DFT (PBEsol) gives perite (PbBiO<sub>2</sub>Cl) (-3% biaxial strain in the (100) plane) an a-axis lattice constant of 5.699 Å, a cell parameter along the b axis of 11.88 Å, a lattice parameter c of 5.401 Å, a ρ of 8.785 g/cm³, a mean nearest-neighbor separation of 2.443 Å and a shortest center-to-vertex distance in the Cl coordination polyhedron of 3.157 Å. Experimentally, PbBiO2Cl (Cmcm) has a = 5.627, b = 12.425, c = 5.575 Å (diffraction, on the paper's own axes). Experimentally, unstrained PbBiO2Cl (perite, Cmcm) has a density of 8.16 g/cm³.

DFT (PBEsol) gives Mg2SiGeN4 in Pc (+1.5% biaxial strain in the (010) plane) an a-axis lattice constant of 5.164 Å, a cell parameter along the b axis of 5.331 Å, a lattice parameter c of 8.404 Å, a ρ of 3.728 g/cm³, a mean nearest-neighbor separation of 1.856 Å and a shortest center-to-vertex distance in the Mg coordination polyhedron of 2.087 Å.

DFT (PBEsol) gives PbTiO<sub>3</sub> in P4mm, No. 99 an a-axis lattice constant of 3.872 Å, a lattice parameter c of 4.176 Å, a ρ of 8.037 g/cm³ and a mean nearest-neighbor separation of 1.998 Å. Measurements on it find a = 3.896, c = 4.136 Å (tetragonal perovskite type) and a density of 7.9 g/cm³ (single crystal).

rev-vdW-DF2 predicts that TaMoS3Se in P3m1 (+0.8% biaxial strain in the (0001) plane) has an a-axis lattice constant of 3.305 Å, a lattice parameter c of 12.35 Å, a ρ of 6.423 g/cm³, a mean nearest-neighbor separation of 2.471 Å, a shortest center-to-vertex distance in the Ta coordination polyhedron of 2.471 Å and a longest Ta–neighbour distance in the first coordination sphere of 2.474 Å.

DFT (PBEsol) gives Ba<sub>2</sub>Sc<sub>2</sub>MnO<sub>6</sub> in I4/mmm, No. 139 an a-axis lattice constant of 3.676 Å, a lattice parameter c of 23.72 Å, a ρ of 5.340 g/cm³ and a mean nearest-neighbor separation of 2.072 Å.

DFT (PBEsol) predicts that MgZnO<sub>2</sub> in R-3m, No. 166 (-1.5% biaxial strain in the (0001) plane) has an a-axis lattice constant of 2.962 Å, a lattice parameter c of 14.76 Å, a ρ of 5.407 g/cm³, a mean nearest-neighbor separation of 2.095 Å, a shortest center-to-vertex distance in the Zn coordination polyhedron of 2.129 Å and a longest Zn–neighbour distance in the first coordination sphere of 2.129 Å.

DFT (PBE) predicts that Ba<sub>2</sub>Au<sub>3</sub>Sb<sub>3</sub>O<sub>8</sub> in R32, No. 155 has an a-axis lattice constant of 9.066 Å, a lattice parameter c of 11.23 Å, a ρ of 8.469 g/cm³ and a mean nearest-neighbor separation of 2.268 Å.

r2SCAN meta-GGA predicts that Ti<sub>4</sub>Si<sub>3</sub>Ge in P2/m, No. 10 has an a-axis lattice constant of 4.320 Å, a cell parameter along the b axis of 3.642 Å, a lattice parameter c of 7.575 Å, a ρ of 4.862 g/cm³, a mean nearest-neighbor separation of 2.614 Å and a β angle of the conventional unit cell of 93.45 degrees.

DFT (PBEsol) gives V<sub>3</sub>RuCo<sub>2</sub>Si<sub>3</sub> in Imm2, No. 44 (-1.2% biaxial strain in the (001) plane) an a-axis lattice constant of 3.818 Å, a cell parameter along the b axis of 11.77 Å, a lattice parameter c of 5.483 Å, a ρ of 6.144 g/cm³, a mean nearest-neighbor separation of 2.324 Å and a shortest center-to-vertex distance in the Ru coordination polyhedron of 2.313 Å.

DFT (PBEsol) gives CsRb5Au2Ge8 in Pmm2 (-0.8% biaxial strain in the (001) plane) an a-axis lattice constant of 6.893 Å, a cell parameter along the b axis of 12.21 Å, a lattice parameter c of 6.114 Å, a ρ of 4.953 g/cm³, a mean nearest-neighbor separation of 2.883 Å and a shortest center-to-vertex distance in the Cs coordination polyhedron of 3.536 Å.

DFT (PBE) gives CsTlClF<sub>2</sub> in Imm2, No. 44 an a-axis lattice constant of 7.670 Å, a cell parameter along the b axis of 9.692 Å, a lattice parameter c of 7.423 Å, a ρ of 4.944 g/cm³ and a mean nearest-neighbor separation of 2.530 Å.

r2SCAN meta-GGA gives NbTi3O8 in C2/m an a-axis lattice constant of 9.327 Å, a cell parameter along the b axis of 5.972 Å, a lattice parameter c of 4.664 Å, a ρ of 4.660 g/cm³, a mean nearest-neighbor separation of 1.975 Å and a β angle of the conventional unit cell of 90.42 degrees.

DFT (PBEsol) predicts that lonsdaleite (C) in P6<sub>3</sub>/mmc, No. 194 has an a-axis lattice constant of 2.498 Å, a lattice parameter c of 4.160 Å, a ρ of 3.549 g/cm³, a mean nearest-neighbor separation of 1.534 Å, a shortest center-to-vertex distance in the C coordination polyhedron of 1.534 Å and a longest C–neighbour distance in the first coordination sphere of 1.557 Å. In experiments on it, a = 2.518, c = 4.183 Å (polycrystal, XRD Rietveld refinement). In experiments on C (lonsdaleite (hexagonal diamond), P63/mmc), the density is 3.51 g/cm³ (calculated density).

PBE+U gives Mn<sub>3</sub>Zn<sub>5</sub>O<sub>8</sub> in Cm, No. 8 an a-axis lattice constant of 11.54 Å, a cell parameter along the b axis of 6.698 Å, a lattice parameter c of 5.389 Å and a β angle of the conventional unit cell of 90.10 degrees.

rev-vdW-DF2 gives alpha-SnSe in Pnma (+2.4% biaxial strain in the (100) plane) an a-axis lattice constant of 11.58 Å, a cell parameter along the b axis of 4.309 Å, a lattice parameter c of 4.546 Å, a ρ of 5.788 g/cm³, a mean nearest-neighbor separation of 2.774 Å and a shortest center-to-vertex distance in the Sn coordination polyhedron of 2.774 Å. Experimentally, SnSe (orthorhombic, Pnma) has a = 11.5, b = 4.1, c = 4.4 Å (Pnma setting, powder X-ray diffraction, on the paper's own axes). Experimentally, unstrained SnSe (orthorhombic, Pnma) has a density of 6.18 g/cm³.

DFT (PBEsol) predicts that In<sub>2</sub>GeSiO<sub>7</sub> in Cm, No. 8 (+3.6% biaxial strain in the (001) plane) has an a-axis lattice constant of 6.838 Å, a cell parameter along the b axis of 9.086 Å, a lattice parameter c of 4.698 Å, a ρ of 5.184 g/cm³, a mean nearest-neighbor separation of 1.772 Å and a shortest center-to-vertex distance in the In coordination polyhedron of 2.126 Å.

DFT (PBEsol) gives α-Si3N4 in P31c (-0.5% biaxial strain in the (11-20) plane) an a-axis lattice constant of 7.749 Å, a lattice parameter c of 5.605 Å, a ρ of 3.183 g/cm³, a mean nearest-neighbor separation of 1.728 Å, a shortest center-to-vertex distance in the N coordination polyhedron of 1.720 Å and a longest N–neighbour distance in the first coordination sphere of 1.749 Å. In the lab, unstrained Si3N4 (α, P31c) shows a = 7.75, c = 5.62 Å and a density of 3.2 g/cm³ (300 K).

DFT (PBEsol) gives FePd2Pt in Pmmm (-0.8% uniaxial strain along [010]) an a-axis lattice constant of 2.709 Å, a cell parameter along the b axis of 3.796 Å, a lattice parameter c of 5.471 Å, a ρ of 13.69 g/cm³, a mean nearest-neighbor separation of 2.666 Å and a shortest center-to-vertex distance in the Pt coordination polyhedron of 2.709 Å.

PBE+U gives NaCo2F7 in C2/c an a-axis lattice constant of 18.27 Å, a cell parameter along the b axis of 5.037 Å, a lattice parameter c of 5.511 Å and a β angle of the conventional unit cell of 94.40 degrees.

DFT (PBE) gives monoclinic HfO<sub>2</sub> in P2<sub>1</sub>/c, No. 14 an a-axis lattice constant of 5.161 Å, a cell parameter along the b axis of 5.212 Å, a lattice parameter c of 5.352 Å, a ρ of 9.850 g/cm³, a mean nearest-neighbor separation of 2.087 Å and a β angle of the conventional unit cell of 99.66 degrees. In experiments on it, a = 5.117, b = 5.175, c = 5.291 Å (on the paper's own axes) and the density is 10.108 g/cm³ (monoclinic, baddeleyite type, 298 K, X-ray density).

PBE+D3(BJ) predicts that AgAlTe<sub>2</sub> in Amm2, No. 38 (at 1 GPa) has an a-axis lattice constant of 3.891 Å, a cell parameter along the b axis of 3.870 Å, a lattice parameter c of 13.47 Å, a ρ of 6.388 g/cm³, a mean nearest-neighbor separation of 2.760 Å and a shortest center-to-vertex distance in the Ag coordination polyhedron of 2.811 Å.

DFT (PBEsol) gives Cd<sub>2</sub>ZnS<sub>2</sub>Se in I-4m2, No. 119 (-1% biaxial strain in the (001) plane) an a-axis lattice constant of 4.010 Å, a lattice parameter c of 17.68 Å, a ρ of 5.061 g/cm³, a mean nearest-neighbor separation of 2.451 Å, a shortest center-to-vertex distance in the Zn coordination polyhedron of 2.354 Å and a longest Zn–neighbour distance in the first coordination sphere of 2.354 Å.

DFT (PBEsol) gives Al<sub>2</sub>PAs in P3m1, No. 156 (-1.6% uniaxial strain along [0001]) an a-axis lattice constant of 3.947 Å, a lattice parameter c of 6.359 Å, a ρ of 3.094 g/cm³, a mean nearest-neighbor separation of 2.384 Å, a shortest center-to-vertex distance in the As coordination polyhedron of 2.428 Å and a longest As–neighbour distance in the first coordination sphere of 2.444 Å.

DFT (PBEsol) gives BiRuFe<sub>2</sub>O<sub>6</sub> in R3, No. 146 (at 5 GPa) (remark: not the ground state) an a-axis lattice constant of 5.208 Å, a lattice parameter c of 13.53 Å, a ρ of 8.113 g/cm³, a mean nearest-neighbor separation of 1.969 Å, a shortest center-to-vertex distance in the O coordination polyhedron of 1.895 Å and a longest O–neighbour distance in the first coordination sphere of 2.259 Å.

r2SCAN meta-GGA gives InGaAlP<sub>3</sub> in Cm, No. 8 (+0.8% biaxial strain in the (100) plane) an a-axis lattice constant of 13.11 Å, a cell parameter along the b axis of 3.989 Å, a lattice parameter c of 5.657 Å, a ρ of 3.789 g/cm³, a mean nearest-neighbor separation of 2.395 Å and a shortest center-to-vertex distance in the P coordination polyhedron of 2.364 Å.

DFT (PBEsol) gives CsNaPb<sub>2</sub>Br<sub>6</sub> in P4/mmm, No. 123 (at 1 GPa) an a-axis lattice constant of 5.768 Å, a lattice parameter c of 11.56 Å, a ρ of 4.529 g/cm³, a mean nearest-neighbor separation of 3.107 Å, a shortest center-to-vertex distance in the Cs coordination polyhedron of 4.079 Å and a longest Cs–neighbour distance in the first coordination sphere of 4.242 Å.

DFT (PBE) gives Mg<sub>3</sub>Co<sub>2</sub>Ga<sub>7</sub> in C2/c, No. 15 an a-axis lattice constant of 9.113 Å, a cell parameter along the b axis of 9.475 Å, a lattice parameter c of 9.381 Å and a β angle of the conventional unit cell of 93.40 degrees. Experiment gives it a = 9.087, b = 9.46, c = 9.436 Å (single crystal, single-crystal X-ray diffraction, on the paper's own axes).

DFT (PBEsol) predicts that Li<sub>2</sub>ZrWO<sub>6</sub> in R3, No. 146 has an a-axis lattice constant of 5.171 Å, a lattice parameter c of 13.88 Å, a ρ of 5.966 g/cm³ and a mean nearest-neighbor separation of 1.953 Å.

DFT (PBE) gives Cu<sub>2</sub>Si in P6<sub>3</sub>/mmc, No. 194 (at 6 GPa) an a-axis lattice constant of 4.062 Å, a lattice parameter c of 5.129 Å, a ρ of 7.034 g/cm³, a mean nearest-neighbor separation of 2.418 Å and a Si-site bond length averaged over the 11 nearest neighbours of 2.564 Å.

DFT (PBE) gives LaScO<sub>3</sub> in I4/mcm, No. 140 an a-axis lattice constant of 5.736 Å, a lattice parameter c of 8.173 Å, a ρ of 5.728 g/cm³, a mean nearest-neighbor separation of 2.162 Å and a min. NN distance for Sc of 2.043 Å. Experimentally, LaScO3 (perovskite, Pnma) has a density of 5.786 g/cm³ (from unit-cell volume).

DFT (PBE) predicts that Pt<sub>2</sub>SiGe in Pmc2<sub>1</sub>, No. 26 (+1.5% uniaxial strain along [100]) has an a-axis lattice constant of 3.740 Å, a cell parameter along the b axis of 6.078 Å, a lattice parameter c of 5.713 Å, a ρ of 12.56 g/cm³, a mean nearest-neighbor separation of 2.456 Å and a shortest center-to-vertex distance in the Si coordination polyhedron of 2.412 Å.

DFT (PBEsol) gives TiTaAl<sub>6</sub> in C2/m, No. 12 an a-axis lattice constant of 9.367 Å, a cell parameter along the b axis of 3.817 Å, a lattice parameter c of 7.639 Å, a ρ of 5.205 g/cm³, a mean nearest-neighbor separation of 2.695 Å and a β angle of the conventional unit cell of 114.1 degrees.